Simulation summary

compound & symmetry & system & theory & remark & result & measured \\
\hline
Ge₅SiN₈ & F4̄3m, No. 216 & - & PBE & - & isotropic Poisson ratio (VRH) 0.199; Vickers hardness predicted by an empirical model 25.95 GPa; longitudinal wave velocity of the polycrystalline aggregate 8.723 km/s; transverse acoustic velocity v_T in polycrystalline form 5.349 km/s; elastic-constant Debye temperature T_D 817.6 K & - \\
Al₂Ga & P3̄m1, No. 164 & -1.2% biaxial strain in the (0001) plane & BLYP & - & density of states within about 0.2 eV of the Fermi energy 0.406 states/eV per atom; average electron speed at the Fermi level 13.13 10⁵ m/s; strain-induced change in total energy 2.269 meV/atom & - \\
Cd₅S₂Se₂Te & I4̄m2, No. 119 & -3% uniaxial strain along [001] & PBEsol & - & lowest q = 0 optical phonon frequency ν_opt (minus sign if imaginary) 29.50 1/cm & - \\
Hf₂Se₃S & - & atomically thin sheet, +0.8% uniaxial strain along a shortest lattice vector & revTPSS & - & hole effective mass (harmonic mean over directions) 0.193 m₀ & - \\
MnRb₂Se₂ & Ibam, No. 72 & - & rVV10 & - & net magnetic moment μ 1.0 Bohr magnetons per atom & - \\
Sn₃GeO₄ & Cm, No. 8 & at 8 GPa & rev-vdW-DF2 & - & a 4.727 angstrom; b-axis length 4.548 angstrom; c 10.89 angstrom; theoretical density 6.991 g/cm³; average nearest-neighbor distance ⟨d_NN⟩ 2.069 angstrom; maximum first-shell Ge–neighbour separation r_max 1.940 angstrom & - \\
GeSi₅N₈ & R3̄m, No. 166 & +1.6% biaxial strain in the (0001) plane & PBE & - & average volume per atom 9 Å^3/atom & - \\
WS3 & P4/ncc & - & HSE06 & - & theoretical direct gap E_g,dir 1.520 eV & - \\
BeCd₃S₂Se₂ & Cmm2, No. 35 & - & PBEsol & doubtful & hole effective mass (harmonic mean over directions) 0.915 m₀ & - \\
GaN & - & - & PBE & - & average volume per atom 12 Å^3/atom & volume 11.52 Å³/atom (diffraction) \\
Mn₇NaO₇F & P3m1, No. 156 & - & PBE0 & not the ground state & largest on-site spin moment 4.567 μ_B & - \\
Sn₂GeSi₃N₈ & Pm, No. 6 & -3% biaxial strain in the (001) plane & PBEsol & - & electron effective mass 0.36 m₀ & - \\
InNa₃F₆ & Fm3̄m, No. 225 & - & AM05 & - & theoretical direct gap E_g,dir 4.975 eV & - \\
Au2AgInSn & P-6m2 & - & MACE-MPA-0 (machine-learned potential) & - & formation energy per atom -0.1 eV per atom & - \\
PdNi₃ & Fm3̄m, No. 225 & - & LDA & - & density of states within about 0.2 eV of the Fermi energy 1.870 states/eV per atom; spin polarization around the Fermi energy -54.21 %; largest on-site spin moment 0.586 μ_B & - \\
Sc₅Lu₃Te & P6̄2m, No. 189 & - & r²SCAN & - & density of states within about 0.2 eV of the Fermi energy 0.952 states/eV per atom & - \\